DFT results

crystal; symmetry; lab value; functional; result
ErGa; Cmcm; -; r²SCAN+rVV10; "highest plasma frequency 3.93 eV; ratio of the highest to the middle plasma frequency 1.1"
HfN (hafnium mononitride); P63/mmc; HfN (Fm-3m): bulk modulus = 260 GPa; r2SCAN; bulk modulus 274 GPa